DFT results

Experiment gives Nb3In (Pm-3n) a volume of 18.64 Å³/atom (diffraction).
Q: What does r²SCAN give for Nb3In [Pm-3n]?
A: The cell volume per atom is 19 Å3/atom.

Task: estimate the r²SCAN+rVV10 result for monoclinic ordered Sn₀.₅Ge₀.₅Se₀.₅Te₀.₂₅S₀.₂₅ [Pm, no. 6] (2 + 2 superlattice).
Answer: cell volume per atom 26 Å3/atom

Task: estimate the PBE result for monoclinic PdPtGeSi [Pm, no. 6] (2 + 2 superlattice).
Answer: cell volume per atom 16 Å3/atom

Task: estimate the SevenNet-l3i5 (machine-learned potential) result for ScYInGaN4 [R3m] (1 + 1 superlattice).
Answer: cell volume per atom 12 Å3/atom

Q: What does SevenNet-0 (machine-learned potential) give for monoclinic ordered Hf₀.₅Ti₀.₅TaN₂ [P2/m, no. 10]?
A: The cell volume per atom is 11 Å3/atom.

Q: What does r²SCAN give for LaThZn4 [Pmmm] (1 + 1 superlattice)?
A: The cell volume per atom is 22 Å3/atom.

Experimentally, Au (Fm-3m) has a volume of 16.96 Å³/atom (diffraction).
Task: estimate the MACE-MPA-0 (machine-learned potential) result for Au.
Answer: cell volume per atom 18 Å3/atom

Task: estimate the MACE-MPA-0 (machine-learned potential) result for tetragonal ordered AlAs₀.₅P₀.₅ [P-4m2, no. 115] (4 + 4 superlattice).
Answer: cell volume per atom 22 Å3/atom

Task: estimate the PBEsol result for trigonal ordered Mg₀.₅Hg₀.₅O [P3m1, no. 156].
Answer: cell volume per atom 14 Å3/atom

When SiO2 (Fd-3m) is measured, the volume is 15.04 Å³/atom (diffraction).
Task: estimate the LDA result for high cristobalite (SiO₂).
Answer: cell volume per atom 17 Å3/atom

Task: estimate the PBEsol result for CsRbSnCl6 [F-43m] (1 + 1 superlattice).
Answer: cell volume per atom 30 Å3/atom

Q: What does LDA give for CoNiSi2Ge2 [R3m] (2 + 2 superlattice)?
A: The cell volume per atom is 13 Å3/atom.

Q: What does PBEsol give for trigonal Co₂Zn₂O₂TeSe [P3m1, no. 156] (2 + 2 superlattice)?
A: The cell volume per atom is 16 Å3/atom.

Task: estimate the PBEsol result for orthorhombic TaVNb₂As₂P₂ [Pmm2, no. 25] (1 + 1 superlattice).
Answer: cell volume per atom 16 Å3/atom

Task: estimate the SevenNet-0 (machine-learned potential) result for rhombohedral ordered ScGa₀.₅Al₀.₅O₃ [R3, no. 146].
Answer: cell volume per atom 11 Å3/atom

Experiment gives SbSI (Pnma) a volume of 29.73 Å³/atom (diffraction).
Q: What does PET-OMat-S+D3(BJ) (machine-learned potential) give for orthorhombic SbSI [Pnma, no. 62]?
A: The cell volume per atom is 29 Å3/atom.